Simulation summary

At the G0W0 with the Wannier-Mott model (from r2SCAN) level, Ge3 Sb1 Te5 Tl1 (#160) (remark: estimated for the indirect exciton, with the direct one at 0.79 eV, and with the binding by the Wannier-Mott model) shows a calculated G0W0+BSE optical gap of 0.67 eV.
According to G0W0 with the Bethe-Salpeter equation (from r2SCAN), BaTeO3 (barium tellurite) (#11) has a calculated G0W0+BSE optical gap of 4.01 eV, a lowest direct exciton energy (G0W0+BSE) of 4.05 eV and a calculated binding energy of the exciton associated with the optical gap of 0.86 eV. Experimentally, it has a band gap of 3.7 eV (powder, diffuse reflectance).
According to G0W0 with the Wannier-Mott model (from r2SCAN), AgMg2GaTe4 (I-42m) (remark: with the binding by the Wannier-Mott model) has a calculated G0W0+BSE optical gap of 2.53 eV and a lowest direct exciton energy (G0W0+BSE) of 2.53 eV.
According to G0W0 with the Bethe-Salpeter equation (from r2SCAN), F1 Hf1 N1 (#14) (remark: estimated for the indirect exciton, with the direct one at 4.10 eV) has a calculated G0W0+BSE optical gap of 3.63 eV.
At the G0W0 with the Wannier-Mott model (from r2SCAN) level, Mg1 N2 Zr1 (#141) (remark: with the binding by the Wannier-Mott model) shows a calculated G0W0+BSE optical gap of 1.61 eV and a lowest direct exciton energy (G0W0+BSE) of 1.61 eV.
According to G0W0 with the Bethe-Salpeter equation (from r2SCAN), calcium-ferrite-type CaGa2O4 (remark: estimated for the indirect exciton, with the direct one at 5.58 eV) has a calculated G0W0+BSE optical gap of 5.44 eV.
At the G0W0 with the Bethe-Salpeter equation (from r2SCAN) level, Ge3 Mg2 O8 (#12) (remark: estimated for the indirect exciton, with the direct one at 6.16 eV) shows a calculated G0W0+BSE optical gap of 5.87 eV.
According to G0W0 with the Bethe-Salpeter equation (from r2SCAN), Ag1 F6 O2 Sb1 Te1 (#14) has a calculated G0W0+BSE optical gap of 3.92 eV, a lowest direct exciton energy (G0W0+BSE) of 3.92 eV and a calculated binding energy of the exciton associated with the optical gap of 1.16 eV.
According to G0W0 with the Bethe-Salpeter equation (from r2SCAN), Ba3 N2 O12 Si6 (#147) (remark: estimated for the indirect exciton, with the direct one at 7.10 eV) has a calculated G0W0+BSE optical gap of 6.84 eV. Measurements on it find an optical gap of 5.25 eV (powder, Tauc plot with exponent 1/2, diffuse reflectance).
At the G0W0 with the Wannier-Mott model (from r2SCAN) level, Mg2SnGeP4 (I-4) (remark: with the binding by the Wannier-Mott model) shows a calculated G0W0+BSE optical gap of 2.42 eV and a lowest direct exciton energy (G0W0+BSE) of 2.42 eV.